{"compound": "BaLiCl3", "space_group": "Cmcm", "method": "r2SCAN, of the electrons alone, at long wavelengths", "refractive index": 1.730, "birefringence δ": 0.020}
{"compound": "LiGaSi2N4", "space_group": "Pmn21", "system": "wavelength: 1064", "method": "at 1064 nm, r2SCAN carried to HSE06's gap by Miller's rule", "maximum phase-matched d_eff at 1064 nm [pm/V]": 0.00, "squared phase-matched non-linear coefficient over refractive index cubed at 1064 nm [pm²/V²]": 0.00, "powder d_eff (λ = 1064 nm) [pm/V]": 1.38, "d_max at 1064 nm for E(2ω) ∥ E(ω) [pm/V]": 2.31}
{"compound": "Zn2PBr", "space_group": "Pna21", "method": "r²SCAN", "volumetric mass density [g/cc]": 4.27, "ΔE vs. competing phases [meV atom⁻¹]": 3, "cohesive energy E_c [eV atom⁻¹]": 2.49}
{"compound": "LuPtPb", "space_group": "F-43m", "method": "r²SCAN", "volumetric mass density [g/cc]": 13.21, "ΔE vs. competing phases [meV atom⁻¹]": -6, "cohesive energy E_c [eV atom⁻¹]": 5.21, "density of states at the Fermi energy [per eV per atom]": 0.79}
{"compound": "Mn2NaSbS", "space_group": "P4mm", "method": "r²SCAN", "E_f [eV atom⁻¹]": -0.63}
{"compound": "Nb3Ca4NaS12", "space_group": "P21/c", "method": "r²SCAN", "net magnetization [μ_B/atom]": 0.00}
{"compound": "CsLiMoO4", "space_group": "Pc", "method": "r2SCAN+U", "volumetric mass density [g/cc]": 3.43}
{"compound": "Sn2P2S6", "space_group": "R-3", "method": "r2SCAN+rVV10", "cell volume per atom [Å³ per atom]": 24.1, "expt.": "Sn2P2S6 (P21/c): volume = 22.66 Å³/atom (diffraction)"}
{"compound": "Sn2ScCsO6", "space_group": "C2/m", "method": "r²SCAN", "electronic contribution to the dielectric constant from r2SCAN": 3.55}
{"compound": "Cu2K3S3", "space_group": "P-62m", "method": "r²SCAN", "net magnetization [μ_B/atom]": 0.00}
{"compound": "HF4NO", "space_group": "P21", "method": "BSE on r2SCAN", "linear dichroism at the N 1s absorption edge [Mb]": 19.385, "BSE core-exciton binding energy of the first N K-edge peak [eV]": 6.9}
{"compound": "CdBa2Se3", "space_group": "Pnma", "method": "r2SCAN+rVV10", "E_f [eV atom⁻¹]": -1.85}
{"compound": "Zn3Mg2Li", "space_group": "P63/mmc", "method": "r2SCAN, for the best-conducting or the mean polarisation", "lowest plasmon resonance energy (max-conductivity or avg. polarization) [eV]": 12.13}
{"compound": "C11b Ni2Ta", "method": "r²SCAN", "E_f [eV atom⁻¹]": -0.32}
{"compound": "SnMg3Br6Cl2", "space_group": "P-3m1", "method": "r2SCAN+rVV10", "computed Kane energy at the minimum direct band gap [eV]": 1.67}
{"compound": "Sn3Li", "space_group": "F-43m", "method": "r²SCAN", "cell volume per atom [Å³ per atom]": 29.1}